r2SCAN gives ordered MgSe0.25Te0.75 (R3m) an atomic volume of 31.8 Å3/atom. PBEsol predicts that Li4AgCl5 (R3m) (uniaxial [1-100] strain of -2%) has an atomic volume of 21.0 Å3/atom. LDA predicts that Rb2Pt3Te4 (Fmmm) has an atomic volume of 29.3 Å3/atom. r2SCAN gives LaPtBi2 (P4/nmm) an atomic volume of 27.7 Å3/atom. r2SCAN predicts that rhombohedral perovskite potassium niobium oxide (ε_biax = +1% in the (10-10) plane) has an atomic volume of 13.2 Å3/atom. As measured, unstrained KNbO3 (P4mm) has a volume of 12.98 Å³/atom (diffraction). SevenNet-0 (machine-learned potential) predicts that Pd3Pt3GeSi2 (P-6) has an atomic volume of 15.1 Å3/atom. HSE06 gives HgGa4Bi4Te (R3m) an atomic volume of 32.7 Å3/atom. r²SCAN+rVV10+SOC predicts that In2Ga4Te3SSe2 (Cm) has an atomic volume of 29.1 Å3/atom. r2SCAN predicts that ordered Sn0.125Ge0.25Si0.625 (P3m1) has an atomic volume of 22.3 Å3/atom. PBEsol predicts that full-Heusler CrCo2Al (ε_biax = -1% in the (001) plane) has an atomic volume of 11.1 Å3/atom. r2SCAN predicts that Li4HCl2Br (P2/m) has an atomic volume of 16.5 Å3/atom. PBEsol gives MgPb2ZnTe4 (R3m) an atomic volume of 36.8 Å3/atom. PET-MAD-S 1.6 (machine-learned potential) gives germanium(IV) sulfide (GeS2) (P2_1) an atomic volume of 25.4 Å3/atom. When GeS2 (I-42d) is measured, the volume is 22.88 Å³/atom (diffraction). TM gives AlB4N5 (I-4) (ε_biax = +1.5% in the (001) plane) an atomic volume of 6.8 Å3/atom. PBEsol gives AgCuBi (I4mm) an atomic volume of 19.3 Å3/atom. WC predicts that β-gallia (C2/m) has an atomic volume of 10.7 Å3/atom. When it is measured, the volume is 10.44 Å³/atom (273 K, diffraction).